First-principles data

a (010)-oriented Pt4Pd3 surface (space group Immm) (5.9 Å thick) was studied in DFT (LDA) (remark: doubtful: it includes the strain energy of another functional's geometry), where its surface formation energy equals 2.5 J/m2.
TiCoIr (space group Imma) was studied in MACE-MPA-0 (machine-learned potential), where its GH equals 81.10 GPa, its E_Hill equals 217.6 GPa, its highest Γ-point phonon frequency of the simulation cell equals 361.1 cm-1, its polycrystalline Poisson's ratio ν (Hill average) equals 0.342, its polycrystalline longitudinal sound velocity equals 5.349 km s⁻¹ and its transverse elastic wave velocity in the polycrystal equals 2.623 km s⁻¹.
Within hybrid DFT (HSE06), the (101) surface of Ba2CaCu2ZnO6 (space group P4/mmm) (7.3 Å film) is found to have an electron work function of 4.1 eV.
Within r2SCAN+D3(BJ)-ATM, Ti12Al4C7P (space group P-3m1) (mid pair) is found to have a N(E) within ~0.4 eV of EF of 0.342 states/eV per atom.
Within hybrid DFT (HSE06), scandium on the tantalum site in TaW (space group P4/nmm) (sublattice concentration 1/16) is found to have a N(E) within ~0.4 eV of EF of 0.627 states/eV per atom.
A sheet of ScGeTe3 (space group P21/m) (2 layers) was studied in r2SCAN+rVV10, where its N(E) within ~0.2 eV of EF equals 0.360 states/eV per atom.
Within DFT (r2SCAN), neutral interstitial aluminum in Ti3AlC (space group Cmcm) (30-atom host supercell, chemical potentials taken from the elemental phases) is found to have an energy of formation of 2.9 eV.
The neutral manganese vacancy in MnAu5Al (space group P4/mmm) (28-atom host supercell, chemical potentials taken from the elemental phases) was studied in SevenNet-0 (machine-learned potential), where its energy of formation equals 0.2 eV.
stillwellite-type strontium borophosphate was studied in HISS, where its calculated maximum bandgap in the neighbourhood of the Fermi energy equals 8.483 eV and its calculated ε(lowest unoccupied) − ε(highest occupied) equals 8.483 eV.
Within DFT (PBEsol), Cu3Au-type Mn3Sb is found to have a net magnetization of 1.5 Bohr magnetons per atom.
a (10-10)-oriented Pd6Cu2Ge surface (space group P-62m) (12.5 Å thick) was studied in r2SCAN+D3(BJ)+SOC (remark: doubtful: it includes the strain energy of another functional's geometry), where its surface formation energy equals 2.0 J/m2.
KZnP (space group P6_3/mmc) was studied in PET-MAD-S 1.6+D3(BJ) (machine-learned potential), where its atomic volume equals 23 Å³ per atom. In the lab, KZnP (P63/mmc) shows a volume of 24.48 Å³/atom (diffraction).
a (110)-oriented Ti2NbCN2 surface (space group I4mm) (10.7 Å thick) was studied in DFT (PBEsol), where its surface formation energy equals 1.6 J/m2.
Within MACE-MPA-0 (machine-learned potential), a (100)-oriented CrCo5 surface (space group C2/m) (3.7 Å thick) is found to have a surface formation energy of 2.6 J/m2.
Within MACE-MPA-0 (machine-learned potential), tellurium on the arsenic site (site 3 of 3) in Al5BN3As3 (space group P3m1) (sublattice concentration 1/12) is found to have a substitution energy E_sub of 1.3 eV.
Within OFR2, Pb7Sn2 (space group P-31m) is found to have a N(E) within ~0.4 eV of EF of 0.462 states/eV per atom.
Within DFT (r2SCAN), a (001)-oriented TaPt3Ni surface (space group C2/c) (6.7 Å thick) is found to have an electron work function of 5.1 eV.
a (010)-oriented Cd3S2Se surface (space group Fdd2) (12.5 Å thick) was studied in Stillinger-Weber (force field), where its surface formation energy equals 0.9 J/m2.
Within DFT (r2SCAN), gallium on the magnesium site in rock-salt magnesium selenide (sublattice concentration 1/16) is found to have a lattice parameter a of 5.478 Å, an average distance from the dopant site to its 6 nearest neighbors of 2.744 Å and a relative change in volume per atom of 0.314 %.
Pt3ZnSb2 (space group Cmcm) was studied in hybrid DFT (HSE06), where its formation energy equals -0.6 eV per atom.
Within TM, a (010)-oriented LaTaN2O surface (space group Pbcm) (5.6 Å thick) is found to have a valence band maximum below the vacuum level of 4.4 eV.
Within DFT (r2SCAN), a (10-11)-oriented SrRu2O6 surface (space group P-31m) (6.8 Å thick) is found to have a conduction band minimum below the vacuum level of 4.6 eV.
RbSrSb (space group P4/nmm) was studied in DFT (PBEsol), where its atomic volume equals 44 Å³ per atom.
Within DFT (r2SCAN), RbAuSeS2 (space group C2/c) is found to have a calculated bandgap energy of 1.8 eV.